RbLiGeF6 (space group P312)
functional: PBEsol
theoretical band gap: 6.25 eV

Cu2SiS3 (space group Cmc21, #36), uniaxial strain ∥ [100]: -1%
functional: HSE06
theoretical band gap: 2.46 eV
measured: unstrained Cu2SiS3 (Cc): band gap 2.56 eV (powder)

K4InI3Br2 (space group C2/m), +3% uniaxial strain along [010], other dimensions held
functional: HSE06
theoretical band gap: 3.47 eV

La2TiTe (space group R-3m, #166)
functional: r²SCAN
remark: not the ground state
theoretical band gap: 0.00 eV

BaAs2B2O7 (space group R32, #155)
functional: DD-PBE0
theoretical band gap: 6.28 eV

coesite (SiO2)
functional: rev-vdW-DF2
theoretical band gap: 5.77 eV
measured: SiO2 (phase not stated): band gap 9.1 eV (298 K)

NaCdSb (space group P63/mmc)
functional: HSE06
theoretical band gap: 0.72 eV

Rb2Na2HfTe4 (space group C222, #21)
functional: evGW0@r²SCAN
theoretical band gap: 3.72 eV

CaZnOSe (space group P63mc, #186), lattice parameters set to CaZnOS values
functional: DD-PBE0+SOC
theoretical band gap: 3.67 eV

Ni5SiAs (space group P4/mmm)
functional: AM05
theoretical band gap: 0.00 eV

SnO2 (space group C2/m, #12)
functional: r²SCAN50
theoretical band gap: 6.53 eV
measured: SnO2 (rutile, P42/mnm): band gap 3.7 eV (0 K)

ordered Sc0.5In0.5N (space group R3m, #160), -1.5% (0001) biaxial strain
functional: LMBJ
theoretical band gap: 2.37 eV